SrY2Se4 (P2/m) by r²SCAN -> formation energy -2.3 eV/atom
K2Au2ZrTe4 (P2), C222 ordering, 50% unlike pairs by r²SCAN -> volume 33 Å³/atom
Cd2Ru3O8 (C2/m) by LDA -> density of states within about 0.4 eV of the Fermi level 0.595 states/eV per atom, spin polarisation near the Fermi level -17.79 %, largest spin moment on one atom 0.892 μB
kesterite Cu2ZnGeS4 (I-4), -1% uniaxial strain along [110] by HSE -> onset of strong absorption (10 per μm) 2.671 eV, reflectance at 589 nm 25.63 %, refractive index at 589 nm 3.045, extinction coefficient at 589 nm 0.122, refractive index at 193 nm 2.511, extinction coefficient at 193 nm 1.318 [measured: unstrained Cu2ZnGeS4 (I-4): refractive index = 2.65 (at 886 nm, variable-angle spectroscopic ellipsometry)]
Al2WO6 (P-31m) by HSE -> theoretical smallest direct gap 4.316 eV
NiAs-type TiTe, pressurized to 1.5 GPa by LDA -> volume 20 Å³/atom [measured: TiTe (P63/mmc) at ambient pressure: volume = 20.34 Å³/atom (diffraction)]
Ba2ZnAsBi (Cmc21) by MACE-MPA-0 (machine-learned potential) -> bulk modulus 25 GPa
PtNi2In4 (R-3m), -1.5% uniaxial deformation along [0001] by r²SCAN -> density of states within about 0.2 eV of the Fermi level 0.556 states/eV per atom, energy relative to the unstrained cell 0.743 meV/atom, uniaxial stress, positive in tension -0.599 GPa
ZrPdCuIn (F-43m), fixed TiPdCuIn cell by HSE -> density of states within about 0.2 eV of the Fermi level 0.238 states/eV per atom, mean Fermi velocity 6.024 10⁵ m/s
NiZn2O4 (Imma), -0.75% biaxial strain in the (010) plane by r²SCAN (remark: doubtful: the average over energy may be far from the value at the Fermi level itself, and can even change the other way) -> density of states within about 0.4 eV of the Fermi level 0.337 states/eV per atom
In2S2Te (R3m) by rev-vdW-DF2 -> volume 25 Å³/atom
ZrTiS4 (P2/m), +3% (100) biaxial strain by M08-SO -> theoretical smallest direct gap 3.899 eV
Mg3HgZnS5 (R3m) by r²SCAN -> formation energy -1.2 eV/atom
La2MnCo3P4 (P-4m2) by r²SCAN -> elastic constant C33 188.9 GPa, elastic constant C44 109.9 GPa, Poisson's ratio (Hill average) 0.248, longitudinal speed of sound in a polycrystal 6.079 km/s, transverse speed of sound in a polycrystal 3.517 km/s, elastic Debye temperature 470.6 K
TaNb3W2Mo6 (Immm) by r²SCAN -> longest distance from Nb to its first shell of neighbours 2.797 Å
Sn3Br2I4 (P-3m1) by r2SCAN+rVV10 -> volume 39 Å³/atom
CuWSe4 (P2/c) by HSE12 -> theoretical band gap 0.0 eV
HfTaNb4B8 (C2/m), +0.75% (001) biaxial strain by r²SCAN -> lattice constant a 4.616 Å, lattice constant b 14.22 Å, lattice constant c 4.569 Å, density 9.069 g/cm³, mean distance to the nearest neighbour 2.088 Å, shortest distance from Ta to its first shell of neighbours 2.461 Å
Mo3Se3S2Te (Cm) by r2SCAN+D3(BJ) -> theoretical band gap 0.8 eV
WAu5Pd2 (Fmmm) by EAM (force field) -> shear modulus (Hill average) 32.47 GPa, Young's modulus (Hill average) 91.48 GPa, Poisson's ratio (Hill average) 0.408, longitudinal speed of sound in a polycrystal 3.492 km/s, transverse speed of sound in a polycrystal 1.374 km/s, elastic Debye temperature 181.5 K
Zr2ScCo3 (Immm) by MACE-MPA-0 (machine-learned potential) -> formation energy -0.3 eV/atom
FePd6Ru (P4/mmm) by PBEsol+SOC (remark: doubtful) -> magnetic moment 0.3 μB/atom
Ti3FeTe6 (R-3) by GGA-PBEsol -> density of states within about 0.2 eV of the Fermi level 0.658 states/eV per atom
Zn5In2S8 (I-4m2), +1.6% uniaxial deformation along [110] by r²SCAN -> hole mass (harmonic mean over directions) 0.556 m_e
Ga3AlAs3Sb (R3m), +1.2% (0001) biaxial strain by HSE -> theoretical band gap 0.6 eV
HgBe3S3Te (P3m1) by ωB97X -> theoretical band gap 5.8 eV
C4Br6 (C2/m) by TASK (remark: doubtful) -> electron effective mass 2.67 m_e
HfNi2Si2 (I4/mmm), -0.75% uniaxial deformation along [100] by PBEsol+DMFT -> largest lasting moment of a d shell in the paramagnet 0.058 μB, largest instantaneous moment of a d shell 0.963 μB, mass enhancement of the quasiparticles 1.137
NiAu2In3 (P3m1) by SevenNet-l3i5 (machine-learned potential) -> elastic constant C11 44.53 GPa, elastic constant C12 48.53 GPa, elastic constant C13 64.97 GPa, elastic constant C33 96.82 GPa, elastic constant C44 -5.68 GPa
K2Li2HfTe4 (C2/m) by SCAN (remark: doubtful) -> hole mass (harmonic mean over directions) 0.408 m_e
CuSn3Zn2O6 (Cmm2) by vdW-DF-cx -> magnetic moment 0.0 μB/atom
TiNb3Co7Ag (R3m) by PBEsol+DMFT -> largest lasting moment of a d shell in the paramagnet 0.236 μB, largest instantaneous moment of a d shell 1.773 μB, mass enhancement of the quasiparticles 1.379